formula, space group, case, functional, volume [Å³ per atom], experiment
PtPdSe3S, P2_1, -3% [010] uniaxial strain, rev-vdW-DF2, 21.7, -
Ni4GeSi, P-6m2, at 7.5 GPa, PET-MAD-S 1.6 (machine-learned potential), 10.7, -
Hf2ZrTi2N5, R-3m, +0.75% [0001] uniaxial strain, PBE, 11.0, -
Zn2HgTe3, Imm2, -, PET-OMat-S (machine-learned potential), 31.8, -
orthorhombic perovskite CaMnO3, -, alternating spin-up and spin-down (110) planes, r2SCAN, 10.3, -
InCuH2O2, P-4m2, -, BLYP, 11.9, -
TaNbMo3, Cm, +1% uniaxial strain along [010], PBEsol, 16.2, -
IrO2, P42/mnm, -, PBE, 11.0, volume 10.68 Å³/atom (diffraction)